Nb2S5 (C2/m)
functional: r²SCAN+rVV10
total DOS at the Fermi energy: 0.012 states/eV per atom

Ba2HgFeS4 (P4/mmm), +1% biaxial strain in the (110) plane, other dimensions held
functional: DFT (PBE)
total DOS at the Fermi energy: 0.324 states/eV per atom
near-EF spin polarization: -79.74 %
largest local magnetic moment (spin contribution): 2.998 μB

Heusler MgPd2In
functional: DFT (r2SCAN)
total DOS at the Fermi energy: 0.359 states/eV per atom
mean Fermi velocity ⟨vF⟩: 10.11 10⁵ m/s

SnGe (I-4m2)
functional: DFT-LDA
total DOS at the Fermi energy: 0.439 states/eV per atom
mean Fermi velocity ⟨vF⟩: 12.60 10⁵ m/s

TiS2 (P42/nmc), at 4 GPa
functional: PW91
total DOS at the Fermi energy: 0.025 states/eV per atom

hexagonal GdCu5, -1% biaxial strain parallel to (0001)
functional: DFT (PBE)
total DOS at the Fermi energy: 0.578 states/eV per atom
near-EF spin polarization: 7.66 %

SrRuO3 (I4/mcm), at 5 GPa
functional: DFT (PBE)
remark: doubtful: the run may have ended in a false, metastable or unconverged electronic or spin state
total DOS at the Fermi energy: 1.241 states/eV per atom
largest local magnetic moment (spin contribution): 0.000 μB
experimental value: SrRuO3 (Pnma): ordered moment = 1.4 μB (for Ru, at a low temperature, by neutron diffraction, on a powder)

BaCaTiNbO6 (P4mm)
functional: DFT (PBE)
total DOS at the Fermi energy: 0.221 states/eV per atom